DFT results

## Fe8Co7Ni (space group Pm-3m)
r²SCAN results
density: 8.34 g/cm³
energy relative to competing phases: 21 meV atom⁻¹
cohesive energy E_c: 4.88 eV atom⁻¹
DOS(E_F): 0.54 per eV per atom

## Cu2O (space group Fd-3m), temperature: 600, bands: hse06, doping: 21
Boltzmann transport at a constant relaxation time (r2SCAN's bands fitted to HSE06's, with spin-orbit coupling) results
S (n-type, 10²¹ cm⁻³, 600 K, constant τ): -59 uV/K
electron conductivity effective mass at n = 10²¹ cm⁻³ and 600 K: 1.08 m_0
n-type Fermi surface complexity factor N_v*K* (10²¹ cm⁻³, 600 K): 0.9
power factor S²σ at optimal electron doping at 600 K for a relaxation time of 10 fs: 11.8 μW/(cm K²)
maximum n-type power factor along the best axis at 600 K (τ = 10 fs): 11.8 μW/(cm K²)
thermoelectric power factor (PF) anisotropy ratio, best/worst axis, with electron doping optimized for the best axis (T = 600 K): 1.0

## Rb2BaSnTe4 (space group P2_12_12), temperature: 300
r2SCAN+rVV10 results
highest principal lattice thermal conductivity (LTC) at 300 K from an r2SCAN phonon BTE calculation: 0.62 W m-1 K-1
isotropic average of the lattice thermal conductivity tensor at 300 K without isotopic disorder (phonon Boltzmann equation, r2SCAN meta-GGA): 0.49 W m-1 K-1
4ph scattering rate Γ_4ph normalised by the total rate for heat-carrying modes at 300 K (BTE with r2SCAN force constants): 12.3 %
mean free path above which phonons carry half of the heat at 300 K (Boltzmann transport, r²SCAN): 8.2 nm
lattice thermal conductivity κ_a at 300 K from r2SCAN BTE calculations: 0.62 W m-1 K-1
κ_L along b at 300 K (r2SCAN, phonon BTE): 0.52 W m-1 K-1

## ThMnB4 (space group Pbam)
r²SCAN results
bulk modulus K: 176 GPa

## CsCu3Se3 (space group P63/mcm), (10-12) surface
r2SCAN+rVV10 results
surface energy per unit area: 0.17 J m⁻²

## Li3Mg2In3 (space group P-4m2)
r²SCAN results
enthalpy of formation: -0.26 eV atom⁻¹

## HfTi2GeN (space group Cmcm)
r²SCAN results
magnetic moment per atom: 0.00 μB per atom

## Li2InSb (space group Fm-3m)
r2SCAN+rVV10 results
remark: without spin-orbit coupling
calculated band gap: 0.00 eV

## Cu2BeSiS4 (space group Pmn2_1)
r²SCAN results
enthalpy of formation: -0.71 eV atom⁻¹

## Cs2BiSb (space group P212121)
r²SCAN results
density: 4.95 g/cm³
energy relative to competing phases: -1 meV atom⁻¹
cohesive energy E_c: 2.12 eV atom⁻¹

## Hg2SnS2Br2 (space group P2_1/c)
r2SCAN+rVV10 results
calculated Kane energy E_P of the lowest direct interband transition: 0.03 eV

## HfNb4Mo (space group P-3m1), (11-20) face
r²SCAN results
surface energy per unit area: 2.16 J m⁻²

## BeTe (space group F-43m)
r2SCAN with spin-orbit coupling results
split-off energy Δ_0 at the VBM in r²SCAN: 0.928 eV
VB-edge spin splitting Δ_v from r2SCAN: 0.000 meV
r²SCAN spin-splitting energy ΔE at the CBM: 0.000 meV
r2SCAN k-linear spin-splitting coefficient at the CBM: 0.01 eV Å
r2SCAN Rashba fraction of the CBM spin texture: 0.00 %

## Lu3As2Se (space group Immm)
r²SCAN results
density: 9.23 g/cm³
energy relative to competing phases: -7 meV atom⁻¹
cohesive energy E_c: 5.34 eV atom⁻¹
DOS(E_F): 0.24 per eV per atom

## NdPaO4 (space group I41/amd)
r2SCANh results
remark: 4f levels left out
calculated band gap: 4.08 eV

## LaSb2O (space group Pmn2_1)
r2SCAN, for the best-conducting or the mean polarisation results
remark: above a zero of ε1 at 0.19 eV that is too damped to count
energy of the first plasmon for the polarisation of highest conductivity or averaged over polarisations: 13.60 eV

## Fe4Zn9 (space group I-43m)
r²SCAN results
enthalpy of formation: -0.03 eV atom⁻¹

## LaRu2B2 (space group Fddd)
revTPSS results
calculated band gap: 0.00 eV

## InTaS2 (space group P-6m2)
r²SCAN results
density: 7.14 g/cm³
energy relative to competing phases: -36 meV atom⁻¹
cohesive energy E_c: 5.07 eV atom⁻¹
DOS(E_F): 0.34 per eV per atom

## MgTi2N3 (space group Immm), (001) face
r²SCAN results
WF: 2.78 eV

## YTaRu4Sn2 (space group P4/mmm), temperature: 300
r²SCAN results
remark: without scattering by electrons
highest principal lattice thermal conductivity (LTC) at 300 K from an r2SCAN phonon BTE calculation: 13.16 W m-1 K-1
isotropic average of the lattice thermal conductivity tensor at 300 K without isotopic disorder (phonon Boltzmann equation, r2SCAN meta-GGA): 13.75 W m-1 K-1
lattice thermal conductivity κ_a at 300 K from r2SCAN BTE calculations: 13.16 W m-1 K-1
κ_L along b at 300 K (r2SCAN, phonon BTE): 13.16 W m-1 K-1
c-axis κ_lat at 300 K from first-principles Boltzmann transport (r²SCAN): 10.46 W m-1 K-1

## alpha-PbO2-type GeO2 (space group Pbcn)
derived from first-order quasi-harmonic phonons in HSE06 (with r2SCAN's k-mesh correction) results
HSE06 spread in linear thermal expansivity among the three crystal axes at 300 K: 3.3 10⁻⁶/K

## V2O5 (space group C2/m)
r2SCAN+rVV10 with the gap of HSE06, with independent particles results
k (film, λ = 248 nm): 0.64
thin-film refractive index (n) at λ = 248 nm: 2.91

## ordered Hf0.5Ti0.5B (space group Pmc2_1)
r²SCAN results
bulk modulus K: 207 GPa

## C54 NbSi2 (space group Fddd)
r²SCAN results
average volume per atom: 14.7 Å3/atom
experiment: NbSi2 (P6222): volume = 14.60 Å³/atom (diffraction)

## Pt2TiO6 (space group Pbcn)
r2SCAN+U, Reuss's bound at 300 K results
Reuss-averaged bulk modulus at 300 K from r2SCAN with a Hubbard U correction: 227.2 GPa

## Y3AlPo6 (space group Cmc2_1), temperature: 300
r²SCAN results
c-axis κ_lat at 300 K from first-principles Boltzmann transport (r²SCAN): 1.17 W m-1 K-1

## PtSnSe (space group Pca21), gap: HSE06, wavelength: 589, thickness: 500
r2SCAN+rVV10 with independent particles and HSE06's gap, at long wavelengths results
independent-particle refractive index in the long-wavelength limit: 4.34
long-wavelength birefringence in the independent-particle approximation: 0.057

## CsHf3SnBi4 (space group P6/mmm)
r²SCAN results
bulk modulus K: 25 GPa

## ZnB4Se3 (space group P-43m)
DD-r2SCANH with spin-orbit coupling results
calculated band gap: 0.27 eV

## Co3Cu2Al9 (space group P6_3/mmc), spin-orbit: if heavy
r²SCAN results
minimum over directions of the phonon-limited resistivity ρ at 300 K (r2SCAN, with SOC correction if any): 19.08 μΩ cm
r2SCAN electrical resistivity anisotropy ratio (max/min, including any SOC correction): 2.51
ρ_ph(77 K) from Ziman's formula (r2SCAN, with any SOC correction): 2.46 μΩ cm
(1/ρ)(dρ/dT) of the phonon-limited resistivity at 300 K in r2SCAN with any SOC correction: 0.396 % per K
τ_Drude (300 K, r2SCAN, SOC-corrected where applicable): 31.5 fs
ħω_p (r²SCAN): 2.55 eV

## monoclinic ScOF
HSE results
calculated band gap: 6.40 eV